ordered Hf₀.₅Zr₀.₅O₂ (P2₁/c) by GGA-PBEsol → density 7.369 g/cm³, mean distance to the nearest neighbour 2.079 Å, lattice constant a 5.807 Å, lattice constant b 4.832 Å, lattice constant c 5.806 Å, β of the conventional cell 112.6 °
LuFe₂O₄ (C2/m), +2% biaxial strain in the (001) plane by r2SCAN meta-GGA → net moment 0.00 μB per atom [experiment: unstrained LuFe2O4 (R-3m): net moment = 0.414 μB/atom (a saturated moment, from the magnetisation)]
Li2RhAl (F-43m), +2.4% uniaxial strain along [110] by r2SCAN meta-GGA → density 4.465 g/cm³, mean distance to the nearest neighbour 2.564 Å, shortest distance from Li to its first shell of neighbours 2.562 Å, longest distance from Li to its first shell of neighbours 2.618 Å, mean transverse strain -0.568 %
Ag6TeSe5 (P3m1), -3% biaxial strain in the (0001) plane by MACE-MPA-0 (machine-learned potential) → volume 26.2 Å³ per atom
CoPtNi₂Si₄ (Pm), +1.2% biaxial strain in the (001) plane by r2SCAN meta-GGA → volume 12.8 Å³ per atom
rock-salt BaSe (Fm-3m), +3.6% uniaxial strain along [111], other dimensions held by RPBE → mean electron mass 0.43 electron masses
CdCl2-type NiCl2 (R-3m), -2% biaxial strain in the (0001) plane by PBE+D3(BJ) → hole mass (harmonic mean over directions) 1.183 m_e, largest spin moment on one atom 1.435 μB, energy relative to the unstrained cell 6.550 meV/atom, mean in-plane stress, positive in tension -2.556 GPa [experiment: unstrained NiCl2 (R-3m): ordered moment = 2.11 μB (for Ni)]
GaAlBN₃ (P3̄m1) by DFT-LDA → mean electron mass 0.86 electron masses
TaAs2 (I4/mmm) by PBE+D3(BJ) (remark: without LO-TO splitting) → top optical phonon 226 cm⁻¹ [experiment: TaAs2 (monoclinic, C2/m): highest zone-centre phonon = 286.3 cm⁻¹ (single crystal, 10 K, polarized Raman scattering)]
LaLuY₂O₆ (Pm), -2% uniaxial strain along [010] by LAK (remark: doubtful) → mean electron mass 1.24 electron masses
Cd₃SeTe₂ (I4̄m2), -1.2% uniaxial strain along [100] by GGA-PBE → hole mass (harmonic mean over directions) 0.115 m_e, energy relative to the unstrained cell 0.611 meV/atom, uniaxial stress, positive in tension -0.477 GPa
Ag2In2SSe3 (C2) by DFT-LDA → theoretical band gap 0.00 eV